Simulation summary

According to r2SCAN meta-GGA, CsCuZnTe₂ (I4̄m2, #119) has a theoretical density of 5.71 g/cm3 and an atomization energy per atom of 2.79 eV/atom.

At the HSE06 hybrid DFT level, PtTi₄O₁₀ (I4₁/a, #88) shows a calculated direct band gap of 3.12 eV.

According to r2SCAN meta-GGA, a (0001)-oriented TiTaAuN surface (P6₃mc, #186) (remark: on the Ta side of (0001), next to Ta) has a r2SCAN H₂O* dissociation barrier of 0.40 eV, an E_ads(dissociated H₂O, adjacent fragments, r2SCAN) of -1.93 eV and a r2SCAN transition-state energy for H₂O dissociation of -0.39 eV.

According to r2SCAN meta-GGA, Sb2O3 (R-3c) has a volume per atom of 15.8 Å³ per atom. In experiments on Sb2O3 (Fd-3m), the volume is 17.17 Å³/atom (diffraction).

According to r2SCAN meta-GGA, Ti₂W₃N₆ (P6₃/mcm, #193) has a volume per atom of 10.5 Å³ per atom.

At the r2SCAN meta-GGA level, Zr₁₂TlPbC₆Te₄ (P6̄, #174) shows a volume per atom of 18.4 Å³ per atom.

At the HSE06 hybrid DFT level, Ba4PtSe3 (Pm-3m) shows a calculated VBM–CBM gap of 2.58 eV.

At the r²SCAN+rVV10 level, Cs2K2Ba5O7 (P-3m1) shows a bulk modulus K of 29 GPa.

At the rev-vdW-DF2 level, BaIrSn₂ (Cmcm, #63) shows a magnetization M of 0.00 μB/atom.

According to r2SCAN meta-GGA, a (010)-oriented La₃Ge₂Si surface (Cmcm, #63) has a ΔE_ads of undissociated N₂ at the r²SCAN level of -1.09 eV.

According to DD-r²SCANH with spin-orbit coupling, NaGaH₃ (P2₁/c, #14) has a DD-r2SCANH minimum direct gap minus fundamental gap of 0.28 eV.

At the r²SCAN+U level, PrBi₈Fe₇(BO₃)₁₆ (R3̄, #148) shows a bulk modulus K of 146 GPa.

At the r²SCAN+rVV10 level, Bi₄MgS₇ (C2/m, #12) shows a theoretical density of 6.16 g/cm3, an E_hull (compound itself excluded from the hull) of 5 meV/atom and an atomization energy per atom of 3.45 eV/atom.

According to r2SCAN meta-GGA, a neutral vacancy on the N sublattice in Sc₂Hf₃N₆ (C2/m, #12) (N-rich regime) has an E_f of 3.21 eV.

According to r2SCAN meta-GGA, double perovskite Sr₂SmSbO₆ has a formation energy from the elements of -2.89 eV/atom.

According to r²SCAN+D4, FrLi₃Al₈Sb₄Te₈ (I4̄m2, #119) has a bulk modulus K of 37 GPa.

At the r2SCAN meta-GGA level, the (110) surface of Pt4Cu2ZnAl (Cmmm) shows a surface energy of 1.65 J/m².

At the DD-RSH-CAM with spin-orbit coupling level, Ag3InF6 (R3) shows a calculated DD-RSH-CAM direct–fundamental gap difference Eg,dir − Eg of 0.00 eV.

According to r²SCAN+rVV10, Ca₂Be(SO₄)F₄ (Amm2, #38) has a volume per atom of 12.1 Å³ per atom.

According to r2SCAN meta-GGA, a (101̄0)-oriented Fe₆Ga surface (R3̄m, #166) has a surface energy of 2.40 J/m².

At the r2SCAN meta-GGA level, interstitial H in Ni3BeSi2 (P212121) shows a H binding energy (one added atom) of -1.06 eV, a relaxation volume Ω_rel of an interstitial hydrogen atom of 3.2 Å^3 and a change in total magnetic moment of the cell on adding one H atom of 0.00 μ_B.

At the r2SCAN meta-GGA level, Mn2Pd5Sn (Pbam) shows a formation energy from the elements of -0.52 eV/atom.

At the HSE06+D3 level, WO2(SeO4) (P21/c) shows a calculated VBM–CBM gap of 4.05 eV.

At the r²SCAN+rVV10 level, MoAs₂₃Te₂₄Se₂₃Br (P1, #1) shows a theoretical density of 5.40 g/cm3, an E_hull (compound itself excluded from the hull) of 66 meV/atom, an atomization energy per atom of 2.82 eV/atom and a D(EF) of 0.00 per eV per atom.